DFT results

Crystal & Symmetry & System & Method & Remark & Result & measured \\
\hline
BaSO$_3$ & Pnma, No. 62 & - & B3LYP & - & calculated band gap E$_g$ 6.51 eV & - \\
AgCu & - & (001) film, about 9 Å thick, with In for the outermost Ag & DFT-LDA & - & electronic DOS in a window of about ±0.2 eV centered on the Fermi energy 0.341 states/eV per atom & - \\
W$_4$Mo & C2/m, No. 12 & (110) facet, 4.2 Å film & r²SCAN & doubtful: it includes the strain energy of another functional's geometry & surface energy per unit area 3.52 J m-2 & - \\
As2S3 & P-1 & sheet, 1 layer & PBE+D3(BJ) & - & ionisation energy 5.61 eV & - \\
Sn$_2$SiGeO$_8$ & Immm, No. 71 & - & GGA-PBEsol & - & cell volume per atom 10.4 Å³/atom & - \\
IrWO5 & Amm2 & Ta substituting for W, 1 in 4 & GGA-PBE & - & substitution energy E$_{sub}$ -2.42 eV & - \\
Cs3KTl4O4 & P1 & - & r²SCAN & - & orientationally averaged electronic relative permittivity ε$_r$,∞ 4.554; long-wavelength refractive index n$_∞$ averaged over polarisation directions 2.134 & - \\
HfSnO4 & I41md & (110) surface, 4.8 Å film & HSE06@PBE & - & ionisation energy 9.00 eV & - \\
hexagonal close-packed Zr & - & (11$\bar{2}$0) facet, 9.7 Å film & GGA-PBEsol & - & electronic DOS in a window of about ±0.2 eV centered on the Fermi energy 1.130 states/eV per atom & - \\
Ti & - & (0001) film, about 9 Å thick, with Ta for the outermost Ti & r²SCAN & - & vacuum work function 4.99 eV & - \\
marcasite-type OsP2 & Pnnm & (010) surface, 11.8 Å film & HSE & - & E$_{vac}$ − E$_{CBM}$ 4.68 eV & - \\
Ge$_2$Si & Pm, No. 6 & - & r²SCAN & - & calculated largest spacing between adjacent energy levels near the Fermi level 0.748 eV; calculated highest occupied to lowest unoccupied eigenvalue gap 0.748 eV & - \\
Al$_3$GaO$_6$ & Cm, No. 8 & $\mathrm{V_{Al}}^{0}$ (site 2 of 3), 30-atom cell & HSE06@PBE & - & calculated largest spacing between adjacent energy levels near the Fermi level 3.613 eV; calculated highest occupied to lowest unoccupied eigenvalue gap 0.896 eV; total magnetization of the cell 3 μ_B; largest atomic spin magnetic moment 0.436 μ_B & Al3GaO6 (alloy, R-3c): band gap 7.88 eV (film, XPS energy-loss onset) \\
MoReS$_2$Te$_2$ & Cm, No. 8 & sheet, 2 layers & optB86b-vdW & doubtful & vacuum work function 3.89 eV & - \\
Ti$_2$GaAl & P4/mmm, No. 123 & (110) facet, 8.0 Å film & GGA-PBE & - & surface energy per unit area 1.55 J m-2 & - \\
Hf3ZrO8 & P2/m & neutral O vacancy (site 4 of 4), 24-atom cell & RPBE & - & calculated largest spacing between adjacent energy levels near the Fermi level 2.316 eV; calculated highest occupied to lowest unoccupied eigenvalue gap 1.106 eV & - \\